| Crystal | Space group | System | Method | Remark | Result | measured |
|---|---|---|---|---|---|---|
| Co2 Ge2 Zr1 | I4/mmm | -1.6% biaxial strain in the (110) plane | PET-OMat-S (machine-learned potential) | - | lowest optical phonon at the zone centre (negative if imaginary) 117.2 cm⁻¹ | - |
| Ag1 Cd1 Cu1 S2 Se2 Sn1 | P1 | - | DFT (PBEsol) | - | transverse speed of sound in a polycrystal 1.851 km/s; elastic Debye temperature 215.9 K | - |
| Ag2 Au2 O4 Pb1 Sn1 | C2 | -1% biaxial strain in the (001) plane | DFT (PBEsol) | - | lowest optical phonon at the zone centre (negative if imaginary) 25.41 cm⁻¹ | - |
| As1 Ba4 Bi1 O8 | Cmmm | -0.75% uniaxial strain along [100] | hybrid DFT (HSE06) | - | calculated band gap 2.74 eV | - |
| Nb2FePtSn2 | I-42d | - | DFT (r2SCAN) | - | formation energy -0.37 eV per atom | - |
| Ag2 Ge1 In2 O6 | C2/m | - | MACE-MPA-0+D3(BJ) (machine-learned potential) | - | shear modulus (Hill average) 26.15 GPa; Young's modulus (Hill average) 70.65 GPa; Poisson's ratio (Hill average) 0.351; longitudinal speed of sound in a polycrystal 4.311 km/s; transverse speed of sound in a polycrystal 2.066 km/s; elastic Debye temperature 279.6 K | - |
| Pb1 S4 Sn3 | Cmmm | - | DFT (PBEsol) | - | highest zone-centre vibration of the computed cell 235.0 cm⁻¹ | - |
| La4 O8 Pd3 | I4/mmm | +0.8% biaxial strain in the (001) plane | DFT (r2SCAN) | - | density of states within about 0.4 eV of the Fermi level 0.149 states/eV per atom; energy relative to the unstrained cell 2.388 meV/atom; mean in-plane stress, positive in tension 3.229 GPa | - |
| Br5 Cl1 Cs2 Li4 | I-42m | - | DFT-LDA | without LO-TO splitting | highest zone-center phonon frequency 427 cm⁻¹ | - |
| Ag1 Ba2 Cu1 | P4/mmm | - | DFT (PBEsol) | - | density of states within about 0.2 eV of the Fermi level 0.953 states/eV per atom; shear modulus (Hill average) 13.27 GPa; Young's modulus (Hill average) 34.35 GPa; elastic constant C11 43.09 GPa; elastic constant C12 19.48 GPa; elastic constant C13 20.02 GPa | - |
| rhombohedral tungsten disulfide | - | +3.6% uniaxial strain along [11-20], other dimensions held | LDA (VWN) | - | calculated band gap 0.83 eV | unstrained WS2 (3R, R3m): optical gap = 2.07 eV |
| C4 Ti3 W1 | Amm2 | - | r²SCAN+SOC | - | volume 13.0 Å³ per atom | - |
| lead dioxide | I4_1/amd | -1.5% biaxial strain in the (100) plane | DFT (r2SCAN) | - | lowest optical phonon at the zone centre (negative if imaginary) 91.66 cm⁻¹ | - |
| N2 Nb1 Y1 | R-3m | - | PET-OMAD-S (machine-learned potential) | - | volume 12.0 Å³ per atom | - |
| In | I4/mmm | - | HSE03 | - | calculated band gap 0.00 eV | band gap = 0 eV (a metal, no gap) |
| Ag2 Fe1 Pd3 | P4/mmm | - | DFT (PBEsol) | doubtful: it relaxed to a cell whose proportions differ from the given one's by over 8% | net magnetic moment 0.62 μB per atom | - |
| B2PAs | Pmc21 | +1.2% biaxial strain in the (001) plane | GFN1-xTB (tight binding) | - | volume 12.8 Å³ per atom | - |
| C2 Ca1 Ru2 | Fddd | - | DFT (PBEsol) | - | elastic Debye temperature 444.8 K | - |
| Be1 Bi4 Cd1 Sn2 | I-4 | - | DFT (r2SCAN) | - | formation energy 0.12 eV per atom | - |
| Ag1 Cr1 Ni2 | P4/mmm | at 5 GPa | DFT (r2SCAN) | - | volume 12.0 Å³ per atom | - |
| Au1 Sn1 | Fddd | - | hybrid DFT (HSE06) | - | density of states within about 0.2 eV of the Fermi level 0.355 states/eV per atom | - |
| As1 Bi1 Lu2 | R-3m | +2.4% biaxial strain in the (0001) plane, other dimensions held | DFT (r2SCAN) | - | density of states within about 0.2 eV of the Fermi level 0.124 states/eV per atom; energy relative to the unstrained cell 14.85 meV/atom; mean in-plane stress, positive in tension 3.627 GPa | - |
| Ac1 Br1 Mg1 Si1 | R-3m | - | rVV10 | - | lowest optical phonon at the zone centre (negative if imaginary) 36.53 cm⁻¹ | - |
| C2 Cu1 Na1 | P4/mmm | - | DFT-LDA | - | formation energy 0.47 eV per atom | - |
| quaternary Heusler MnCoNiSn | - | +1% biaxial strain in the (001) plane, other dimensions held | HISS | - | net magnetic moment 1.54 μB per atom | unstrained MnCoNiSn (F-43m): saturation moment per atom = 1.2 μB (5 K, magnetisation isotherm to 50 kOe) |
| TaAg | C2/m | - | hybrid DFT (HSE06) | - | calculated band gap 0.00 eV | - |
| Li2PtO3 | C2/m | +2.25% uniaxial strain along [100] | DFT (PBEsol) | - | calculated band gap 1.98 eV | unstrained Li2PtO3 (C2/m): band gap = 2.3 eV (UV-visible reflectance) |
| Ag1 Ti1 Zr1 | I4mm | - | DFT (r2SCAN) | - | density of states within about 0.2 eV of the Fermi level 0.603 states/eV per atom; mean Fermi velocity 3.513 10⁵ m/s | - |
| Ba2 O1 Sc2 Si2 | I4/mmm | - | DFT (PBEsol) | - | volume 23.6 Å³ per atom | - |
| SnCGeSi5 | Pmm2 | - | rev-vdW-DF2 | - | density of states within about 0.4 eV of the Fermi level 0.116 states/eV per atom; energy of mixing from Sn2GeSi5 and C2GeSi5 in the Pmm2 structure 141.6 meV/atom | - |
| Ba6 Ge3 Pb1 Sn2 | C2 | - | DFT (r2SCAN) | - | volume 37.0 Å³ per atom | - |
| As1 Sb1 Sn1 Zn1 | Cc | - | PET-MAD-S 1.6 (machine-learned potential) | - | lowest optical phonon at the zone centre (negative if imaginary) 62.60 cm⁻¹ | - |